## tetragonal Ag2Au3Zn [#123], on the lattice of Ag2Pd3Zn
r2SCAN+rVV10 results
density of states within about 0.2 eV of the Fermi level: 0.261 states/eV per atom

## Sc2Se2Te [Immm]
WC results
calculated band gap: 0.36 eV

## monoclinic MoBr3 (molybdenum tribromide) [#12], on the lattice of MoCl3
LC-ωPBE results
net moment: 0.00 μB/atom

## orthorhombic Ga4AlP5 [#44]
PBEsol results
remark: doubtful
mean electron mass: 0.36 m_e

## cubic Cs2MgGeCl6 [#225], on the lattice of Cs2CdGeCl6
HSE06 results
remark: without LO-TO splitting
top optical phonon: 242 cm-1

## monoclinic NiP2 [C2/c], +3% biaxial strain in the (010) plane
PBEsol results
energy relative to the unstrained cell: 20.09 meV/atom
mean in-plane stress, positive in tension: 7.271 GPa

## hexagonal TaRhPt [#194]
PBEsol results
bulk modulus: 272 GPa

## orthorhombic NiCd3O4 [#47]
HSE06 results
largest spin moment on one atom: 1.749 μB

## monoclinic Ge2BiInSe5 [#8]
r2SCAN results
energy of formation: -0.33 eV/atom

## SiH3Cl [Cmc21], at 4 GPa
vdW-DF-cx results
remark: without LO-TO splitting
top optical phonon: 2274 cm-1

## TaNi2 [Cmmm]
HSE06 results
volume: 12.8 Å³/atom
measured: TaNi2 (I4/mmm): volume = 13.11 Å³/atom (diffraction)

## tetragonal LaBiO2I2 [#99]
rVV10 results
volume: 26.1 Å³/atom

## monoclinic Sb2AsS2 [#12]
rVV10 results
volume: 25.7 Å³/atom
measured: volume = 24.04 Å³/atom (diffraction)

## rhombohedral Pt2NiCuAl2 [#160], +4.5% shear strain between [1-100] and [11-20]
r2SCAN results
density of states within about 0.2 eV of the Fermi level: 0.470 states/eV per atom
energy relative to the unstrained cell: 0.617 meV/atom
shear stress: 0.248 GPa

## Sn4GeSi3 [R3m], +2.25% shear strain between [1-100] and [0001]
r2SCAN results
remark: without LO-TO splitting
top optical phonon: 450 cm-1

## cubic TiIrGe [#216]
PET-MAD-S 1.6 (machine-learned potential) results
longitudinal speed of sound in a polycrystal: 4.592 km/s
transverse speed of sound in a polycrystal: 2.094 km/s
elastic Debye temperature: 270.4 K
measured: TiIrGe (Pnma): Debye temperature = 399 K (polycrystal, calorimetric, T^3 term of low-temperature specific heat)

## orthorhombic Ga2BiSbO8 [#71]
HSE06 results
mean electron mass: 0.20 m_e

## tetragonal YAg2Zn2 [#139]
HSE06 results
density of states within about 0.2 eV of the Fermi level: 0.448 states/eV per atom

## trigonal Co2GaGe2 [#164]
PBEsol results
bulk modulus: 156 GPa

## tetragonal B2NP [#115]
PET-OMat-S (machine-learned potential) results
shear modulus (Hill average): 193.3 GPa
Young's modulus (Hill average): 448.6 GPa
elastic constant C11: 474.7 GPa
elastic constant C12: 50.92 GPa
elastic constant C13: 112.8 GPa
elastic constant C33: 483.5 GPa

## orthorhombic LaPd2Au2Ag [#44]
BEEF-vdW results
density of states within about 0.4 eV of the Fermi level: 0.285 states/eV per atom

## orthorhombic AuAg4 [#71]
PBEsol results
density of states within about 0.2 eV of the Fermi level: 0.241 states/eV per atom
shear modulus (Hill average): 35.35 GPa
Young's modulus (Hill average): 97.24 GPa
Poisson's ratio (Hill average): 0.376
longitudinal speed of sound in a polycrystal: 3.767 km/s
transverse speed of sound in a polycrystal: 1.681 km/s

## tetragonal VPdNi2Ge2 [#99], at 15 GPa
MS-PBEl results
volume: 12.3 Å³/atom

## monoclinic In2HfCl2Br4 [#12]
HSE06+BSE results
binding energy of the lowest direct exciton: 0.644 eV
energy of the lowest bright exciton: 3.077 eV
refractive index at 589 nm with excitons: 2.417

## Na5InO4 [P2/m]
mBEEF results
remark: doubtful
hole mass (harmonic mean over directions): 3.737 m_e

## Cs2AgBiCl6 double perovskite [Fm-3m]
PBEsol results
volume: 30.4 Å³/atom
measured: volume = 31.43 Å³/atom (293 K, diffraction)

## trigonal CdZn3S3Te [#156]
MVS results
calculated smallest direct gap: 1.302 eV

## Sn2Ge2SeS2Te [Pm]
LDA results
remark: doubtful: it includes the strain energy of another functional's geometry
energy of mixing from Sn2Ge2Se3Te and Sn2Ge2S3Te in the Pm structure: 3.326 meV/atom

## Ga3AlP2Sb2 [P3m1], on the lattice of Ga3AlAs2Sb2
HSE06 results
density of states within about 0.2 eV of the Fermi level: 0.017 states/eV per atom

## half-Heusler NbIrGe
HSE06 results
calculated band gap: 1.35 eV

## tetragonal Cd2AgAlTe4 [#121]
r2SCAN+rVV10 results
volume: 32.4 Å³/atom

## orthorhombic ScAgTiS4 [#74]
PET-OMAD-S (machine-learned potential) results
energy of formation: -1.31 eV/atom